compound & symmetry & observed & method & formation enthalpy [eV/atom] \\
\hline
Cs$_{4}$NaCd$_{3}$F$_{12}$ & Im$\bar{3}$m & - & r2SCAN & -2.65 \\
C$_{9}$H$_{10}$BrNO$_{4}$S & P$\bar{1}$ & - & r2SCAN+rVV10 & -0.31 \\
Li5SbS4 & Immm & - & r2SCAN & -1.15 \\
FeCoNi$_{4}$ & P2$_{1}$/m & - & r2SCAN & -0.05 \\
HfVB4 & P6/mmm & - & r2SCAN & -0.88 \\
Cs$_{3}$TlMg$_{2}$I$_{8}$ & P$\bar{3}$m1 & - & r2SCAN+rVV10 & -1.35 \\
CsAuHg & Pmma & - & r2SCAN & -0.30 \\
Dy2Fe14Al3 & R-3m & - & r2SCAN & -0.06 \\
MgIrZnSi & P$\bar{6}$m2 & - & r2SCAN & -0.57 \\
Zr5Fe2 & C2/c & - & r2SCAN & 0.05 \\
MgZrCuAg & F-43m & - & r2SCAN & -0.13 \\
BaNiCuSi & P$\bar{6}$m2 & - & r2SCAN & -0.37 \\
CaFeCoAs2 & I-4m2 & - & r2SCAN & -0.56 \\
Ca$_{3}$Fe$_{2}$Sn$_{7}$ & Cmmm & - & r2SCAN & -0.26 \\
rhombohedral Cl₆HoRbTl₂ & #146 & - & r2SCAN+rVV10 & -2.03 \\
ErMoO$_{4}$Br & P$\bar{1}$ & - & r2SCAN & -2.66 \\
LaMn$_{4}$S$_{8}$ & R$\bar{3}$m & - & r2SCAN & -1.12 \\
AgNiF$_{3}$ & Pnma & - & r2SCAN+U & -1.87 \\
ZrCo6Sn6 & P6/mmm & - & r2SCAN & 0.00 \\
CaLa$_{4}$Mg$_{2}$ & R$\bar{3}$m & - & r2SCAN & -0.03 \\
Ca$_{6}$Pt$_{2}$O & P2$_{1}$/c & - & r2SCAN & -1.23 \\
ZnCo$_{2}$Te$_{4}$ & Fd$\bar{3}$m & - & r2SCAN & -0.20 \\
Ca2ScPt3Ge4 & P-4m2 & - & r2SCAN & -0.85 \\
Cs$_{3}$TiCl$_{7}$ & P4/mbm & - & r2SCAN+rVV10 & -2.22 \\
Zr$_{3}$Ti$_{3}$GeSi$_{2}$ & P$\bar{6}$2m & - & r2SCAN & -0.82 \\
ferric arsenate & I$\bar{4}$ & FeAsO4 (P21/c): formation enthalpy -899 kJ/mol (298.15 K, calorimetry) & r2SCAN+U & -1.50 \\
ScAu$_{2}$Sb & P4/mmm & - & r2SCAN & -0.53 \\
CaMg$_{2}$Rh & Pnma & - & r2SCAN & -0.39 \\
Au$_{4}$AtCl$_{3}$ & Cmm2 & - & r2SCAN+rVV10 & -0.20 \\
C5H12ClNO & P21/c & - & r2SCAN+rVV10 & -0.32 \\
ordered La$_{2}$Sn$_{0.5}$Si$_{0.5}$ & P2$_{1}$/m & - & r2SCAN & -0.63 \\
HgCd(SCN)4 & I-4 & - & r2SCAN & 0.15 \\